Calculated properties

With PET-OMAD-S+D3(BJ) (machine-learned potential), we obtain for AlSc2In2N5 (space group #160) a second-order elastic constant C44 of 102.5 GPa, a Poisson's ratio from the Hill-averaged bulk and shear moduli of 0.266, an aggregate compressional wave velocity V_P of 7.638 km/s, a polycrystalline shear wave velocity of 4.314 km/s and a θ_D from elastic constants of 644.6 K. Calculations on AgAlSi2N4 (space group #82) with PET-OMAD-S+D3(BJ) (machine-learned potential) yield a second-order elastic constant C44 of 112.4 GPa, a Poisson's ratio from the Hill-averaged bulk and shear moduli of 0.313, an aggregate compressional wave velocity V_P of 8.356 km/s, a polycrystalline shear wave velocity of 4.357 km/s and a θ_D from elastic constants of 666.2 K. Calculations on CuCo (space group R-3m) with MACE-MPA-0 (machine-learned potential) yield a second-order elastic constant C44 of 61.85 GPa, a Poisson's ratio from the Hill-averaged bulk and shear moduli of 0.308, an aggregate compressional wave velocity V_P of 5.591 km/s, a polycrystalline shear wave velocity of 2.944 km/s and a θ_D from elastic constants of 434.8 K. Calculations on AuAlO2 (space group #166) with MACE-MPA-0 (machine-learned potential) yield a second-order elastic constant C44 of 43.42 GPa, a maximum zone-centre vibrational frequency of the computational cell of 601.1 cm⁻¹, a Poisson's ratio from the Hill-averaged bulk and shear moduli of 0.310, an aggregate compressional wave velocity V_P of 5.329 km/s, a polycrystalline shear wave velocity of 2.799 km/s and a θ_D from elastic constants of 412.5 K. With MACE-MPA-0 (machine-learned potential), we obtain for InGa2PAs2 (space group #119) a second-order elastic constant C44 of 41.51 GPa, a Poisson's ratio from the Hill-averaged bulk and shear moduli of 0.293, an empirically estimated Vickers hardness of 4.607 GPa, an aggregate compressional wave velocity V_P of 4.617 km/s, a polycrystalline shear wave velocity of 2.496 km/s and a θ_D from elastic constants of 285.2 K. When Se (P3121) is measured, the C44 is 18.3 GPa (at room temperature, on a single crystal), the Poisson's ratio is 0.27 (trigonal, isotropic value calculated from elastic data), the longitudinal speed of sound is 3350 m/s (293 K) and the Debye temperature is 151 K (trigonal, measured at about half the Debye temperature). When Se (amorphous) is measured, the transverse speed of sound is 0.96 km/s (290 K). With SevenNet-l3i5 (machine-learned potential), we obtain for trigonal selenium (space group #152) (remark: doubtful: it relaxed to a cell whose proportions differ from the given one's by over 8%) a second-order elastic constant C44 of 1.60 GPa, a Poisson's ratio from the Hill-averaged bulk and shear moduli of 0.294, an aggregate compressional wave velocity V_P of 1.308 km/s, a polycrystalline shear wave velocity of 0.707 km/s and a θ_D from elastic constants of 71.94 K. With MACE-MPA-0 (machine-learned potential), we obtain for CoNiTi2O6 (space group #146) a second-order elastic constant C44 of 64.44 GPa. Calculations on MoWCr2N2 (space group #99) with PET-OMat-S (machine-learned potential) yield a second-order elastic constant C44 of 109.9 GPa, a Poisson's ratio from the Hill-averaged bulk and shear moduli of 0.309, an aggregate compressional wave velocity V_P of 6.769 km/s, a polycrystalline shear wave velocity of 3.557 km/s and a θ_D from elastic constants of 537.7 K. Calculations on Pt2ZnAg (space group #123) with MACE-MPA-0 (machine-learned potential) yield a second-order elastic constant C44 of 67.75 GPa. Calculations on GaAlN2 (space group P3m1) with SevenNet-0 (machine-learned potential) yield a second-order elastic constant C44 of 89.29 GPa, a Poisson's ratio from the Hill-averaged bulk and shear moduli of 0.282, an empirically estimated Vickers hardness of 14.67 GPa, an aggregate compressional wave velocity V_P of 8.304 km/s, a polycrystalline shear wave velocity of 4.576 km/s and a θ_D from elastic constants of 679.4 K. Calculations on Ca2SO (space group #123) with SevenNet-0 (machine-learned potential) yield a second-order elastic constant C44 of 40.85 GPa, a Poisson's ratio from the Hill-averaged bulk and shear moduli of 0.225, an aggregate compressional wave velocity V_P of 6.789 km/s, a polycrystalline shear wave velocity of 4.042 km/s and a θ_D from elastic constants of 497.2 K. With PET-MAD-S 1.6+D3(BJ) (machine-learned potential), we obtain for Al4TeSe2S (space group R3m) a second-order elastic constant C44 of 8.48 GPa and a Poisson's ratio from the Hill-averaged bulk and shear moduli of 0.245.